* delta′-NbN in P6$_3$/mmc, no. 194, started as P63/mmc: DFT-r2SCAN density of states within about 0.2 eV of the Fermi level 0.177 states/eV per atom, mean Fermi velocity 4.524 10⁵ m/s, shear modulus (Hill average) 216.9 GPa, Young's modulus (Hill average) 534.8 GPa, elastic constant C11 626.1 GPa, elastic constant C12 215.0 GPa [observed: NbN (hexagonal epsilon, P63/mmc): shear modulus 201 GPa (ceramic, 300 K, ultrasonic measurements), Young's modulus 510 GPa (ceramic, 300 K, ultrasonic measurements)]
* orthorhombic Y$_2$Re$_2$AlSb in Amm2, no. 38: DFT-r2SCAN formation energy -0.3 eV per atom
* wurtzite MgO in P6$_3$mc, no. 186: PBE+D3(BJ) calculated band gap 3.5 eV [observed: MgO (magnesia, Fm-3m): band gap 7.8 eV]
* orthorhombic MgZn$_2$O$_3$ in Cmc2$_1$, no. 36, Cmc21 order with 44% unlike pairs: SevenNet-l3i5+D3(BJ) (machine-learned potential) formation energy -1.9 eV per atom
* orthorhombic V$_3$B$_4$ in Immm, no. 71: DFT-PBEsol volume 8 Å³ per atom [observed: volume 8.52 Å³/atom (diffraction)]
* trigonal ScGaN$_2$ in P3m1, no. 156, -1% biaxial strain in the (11-20) plane: DFT-PBE lattice constant a 3.374 Å, lattice constant c 5.260 Å, density 4.528 g/cm³, mean distance to the nearest neighbour 1.997 Å, shortest distance from N to its first shell of neighbours 1.959 Å, longest distance from N to its first shell of neighbours 2.145 Å
* monoclinic SnGeSi in Cm, no. 8: GFN1-xTB (tight binding) volume 26 Å³ per atom
* Ta2MoOs in Fm-3m, +3% biaxial strain in the (001) plane: SevenNet-l3i5 (machine-learned potential) (remark: without LO-TO splitting) highest zone-center phonon frequency 138 cm⁻¹
* trigonal Au$_2$BiScO$_4$ in P-3m1, no. 164, +1.5% biaxial strain in the (0001) plane: DFT-PBEsol energy relative to the unstrained cell 2.357 meV/atom, mean in-plane stress, positive in tension 1.718 GPa
* orthorhombic Ga$_3$Al$_3$NAs$_5$ in Pmm2, no. 25, +1.6% biaxial strain in the (001) plane: MACE-MPA-0 (machine-learned potential) volume 22 Å³ per atom
* orthorhombic Li$_2$HOCl in Pnma, no. 62, +2.4% biaxial strain in the (001) plane: DFT-PBEsol calculated band gap 5.1 eV
* monoclinic FeNi$_3$B$_3$ in Cc, no. 9, +1.6% biaxial strain in the (001) plane, other dimensions held: SevenNet-l3i5 (machine-learned potential) energy relative to the unstrained cell 7.343 meV/atom, mean in-plane stress, positive in tension 8.121 GPa
* ReSeTe, 2D form: DFT (LDA) density of states within about 0.2 eV of the Fermi level 0.794 states/eV per atom
* trigonal Ti$_2$NbN$_3$ in P-3m1, no. 164, -0.75% uniaxial strain along [0001]: PET-OMat-S (machine-learned potential) volume 10 Å³ per atom
* orthorhombic BaSrTi$_2$O$_6$ in Amm2, no. 38, -0.75% uniaxial strain along [001]: DFT-PBE lattice constant a 3.964 Å, lattice constant b 7.934 Å, lattice constant c 8.192 Å, density 5.372 g/cm³, mean distance to the nearest neighbour 2.079 Å, shortest distance from Sr to its first shell of neighbours 2.701 Å
* HfS$_2$, 2D form: MS2 calculated band gap 1.5 eV
* WNbS$_2$Te$_2$, 2D form: DFT-r2SCAN (remark: doubtful) work function 4.9 eV
* orthorhombic Se$_2$MoO$_9$ in Cmmm, no. 65: PET-OMat-S (machine-learned potential) (remark: without LO-TO splitting) highest zone-center phonon frequency 761 cm⁻¹
* orthorhombic SnGeO$_4$ in Cmmm, no. 65, +0.5% uniaxial strain along [100]: DFT-PBE (remark: without LO-TO splitting) highest zone-center phonon frequency 740 cm⁻¹
* tetragonal Pb$_2$ZrTiO$_6$ in P4mm, no. 99: HSEsol calculated smallest direct gap 3.785 eV
* monoclinic MgZn$_7$O$_8$ in Pm, no. 6, -0.8% uniaxial strain along [010]: DFT (LDA) hole mass (harmonic mean over directions) 0.558 m_e
* trigonal In$_3$GaSe$_2$S$_2$ in P3m1, no. 156, +3% biaxial strain in the (0001) plane: PET-OMat-S+D3(BJ) (machine-learned potential) volume 28 Å³ per atom
* tetragonal GaInAlN$_3$ in P4mm, no. 99: rev-vdW-DF2 calculated band gap 0.0 eV
* monoclinic MnBiTe$_3$ in C2/m, no. 12, +1.5% shear strain between [001] and [010]: rev-vdW-DF2 mean distance to the nearest neighbour 2.758 Å, shortest distance from Bi to its first shell of neighbours 3.069 Å, longest distance from Bi to its first shell of neighbours 3.106 Å
* trigonal Al$_5$GaP$_6$ in P31m, no. 157, +0.8% biaxial strain in the (0001) plane: DFT-PBE (remark: without LO-TO splitting) highest zone-center phonon frequency 419 cm⁻¹
* hexagonal NbO$_2$ in P6$_3$/mmc, no. 194: HSE06+D3(BJ) calculated band gap 0.0 eV [observed: NbO2 (I41/a): band gap 0.88 eV]
* rhombohedral Hf$_4$TiCN$_4$ in R3m, no. 160, -4.5% biaxial strain in the (0001) plane: DFT-PBE density of states within about 0.2 eV of the Fermi level 0.274 states/eV per atom
* trigonal GeSb$_4$S$_4$ in P-3m1, no. 164: rev-vdW-DF2 volume 25 Å³ per atom
* delta-GaSe in P63mc: PBE+D3(BJ) elastic constant C33 38.96 GPa, elastic constant C44 10.17 GPa
* cubic Sr$_2$HfGeO$_6$ in Fm-3m, no. 225: MACE-MPA-0+D3(BJ) (machine-learned potential) volume 12 Å³ per atom
* tetragonal ZrMoC$_2$ in P4/mmm, no. 123: DFT-r2SCAN density 7.572 g/cm³, mean distance to the nearest neighbour 2.245 Å, lattice constant a 3.212 Å, lattice constant c 4.491 Å, mean distance from the Zr site to its 6 nearest neighbours 2.262 Å
* trigonal Li$_2$SbOF$_5$ in P3$_1$, no. 144, -0.8% biaxial strain in the (0001) plane: DFT-PBE energy relative to the unstrained cell 0.759 meV/atom, mean in-plane stress, positive in tension -0.683 GPa